When a neutral cadmium-on-tellurium antisite defect (Cd_{Te}) in wurtzite CdTe (P63mc, no. 186) (36-atom cell, Cd-rich growth conditions) is calculated with PBE, the defect formation energy is 1.94 eV.
We ran PBE on the N5NbTi4 (100) surface (I4/m, no. 87) (10.2 Å thick film) and found that its mean NN distance is 2.037 angstrom, its film thickness measured between the outermost atomic centers is 9.470 angstrom and its shortest interatomic distance is 1.905 angstrom.
When C2Na2Pt (P-3m1, no. 164) is calculated with PBE, the average volume per atom is 18.7 A^3/atom.
As measured, ZnTe (zincblende, F-43m) has an electron affinity of 3.53 eV. We ran PBE+D3(BJ) on the (110) surface of ZnTe (F-43m) (19.3 Å film) and found that its EA is 3.50 eV.
We ran PBEsol on the CoIn2Na3O6 (010) surface (C2/m, no. 12) (14.1 Å thick film) and found that its VBM depth below vacuum is 3.63 eV.
We ran PBE on a manganese-for-cobalt substitution (Mn_{Co}) in CoPW (Pnma, no. 62) (substitution level 1/8) and found that its substitution energy is 0.00 eV.
We ran r2SCAN+rVV10 on the NiTi (010) surface (P21/m, no. 11) (11.9 Å thick film) and found that its electron work function is 4.45 eV.
When a strontium-for-lanthanum substitution (Sr_{La}) in LaSSbZn (P4/nmm, no. 129) (substitution level 1/8) is calculated with PET-MAD-S 1.6 (machine-learned potential), the substitution energy is 1.22 eV.
We ran PBEsol on neutral hydrogen at an interstitial site (H_{i}) in ordered Ba0.5Sr0.5NbO3 (P4/mmm, no. 123) (30-atom host supercell, chemical potentials taken from the elemental phases) (remark: doubtful: it includes the strain energy of another functional's geometry) and found that its defect formation energy is 1.31 eV.
Experiment gives Te2W (6-layer polytype, Pmn21) a band gap of 0.03 eV (film, doped, 2 layers, 10 K, ARPES). We ran LDA on a 2D slab of 2H-Te2W (3-layer stack) and found that its calculated bandgap energy is 0.91 eV.
We ran PBEsol on the ordered Sc0.8Al0.2N (110) surface (I4/mmm, no. 139) (6.6 Å thick film) and found that its EA is 3.18 eV.
We ran revPBE+D3(BJ) on a slab cut parallel to the (110) plane of BiCa2PSr (thickness: approx. 9 Å, indexing: ordered cell, substitution: As for outermost Bi) and found that its calculated bandgap energy is 0.23 eV.